First-principles data

We ran PBEsol on CdSiN2 (I-42d, no. 122) (under biaxial strain of -1.5% in the (001) plane) and found that its volume per atom is 11.6 A^3/atom. As measured, Sn2Pd (I41/acd) has a volume of 21.37 Å³/atom (diffraction). When Sn2Pd (Fm-3m, no. 225) is calculated with PBEsol, the volume per atom is 22.3 A^3/atom. We ran PBEsol on SnMg4SiO8 (F-43m, no. 216) and found that its volume per atom is 10.4 A^3/atom. When CsScS2 (P63/mmc) is calculated with LDA, the volume per atom is 24.1 A^3/atom. We ran PET-OMat-S (machine-learned potential) on Pb2CdSnSe4 (R-3m) and found that its volume per atom is 27.8 A^3/atom. When GaAl2PAs2 (P3m1) (at 2 GPa) is calculated with LDA, the volume per atom is 21.1 A^3/atom. When Pd2LaBaP2 (P-3m1, no. 164) is calculated with MS0, the volume per atom is 22.6 A^3/atom. We ran r²SCAN on SnNd3N (Pm-3m, no. 221) and found that its volume per atom is 24.8 A^3/atom.